Simulation summary

We ran r2SCAN on the Mn_In defect in 3R-copper indium oxide (1 in 7) and found that its a is 3.277 Å, its c lattice constant is 17.34 Å, its ⟨dNN⟩ (dopant site, 6-fold coordination) is 2.077 Å and its per-atom volume change ΔV/V0 is -2.326 %.
When the P_N defect (site 1 of 2) in ScHf5N6 (C2/m) (1 in 18) is calculated with r2SCAN, the a is 5.587 Å, the b lattice parameter is 9.691 Å, the c lattice constant is 5.581 Å, the ⟨dNN⟩ (dopant site, 6-fold coordination) is 2.405 Å and the per-atom volume change ΔV/V0 is 2.999 %.
We ran PBEsol on the Hg_Ga defect in Ba2InGaO5 (Ima2) (1 in 4) and found that its a is 15.85 Å, its b lattice parameter is 6.080 Å, its c lattice constant is 5.924 Å, its ⟨dNN⟩ (dopant site, 4-fold coordination) is 2.190 Å and its per-atom volume change ΔV/V0 is 2.147 %.
When Bi2OS2 (P4/nmm) is calculated with r2SCAN+D3(BJ), the a is 3.947 Å, the c lattice constant is 13.90 Å, the crystal density is 7.636 g/cm^3, the avg. NN distance rNN is 2.499 Å and the average nearest-neighbor distance around Bi (CN = 4) is 2.538 Å. As measured, it has a = 3.961, c = 13.808 Å (powder XRD).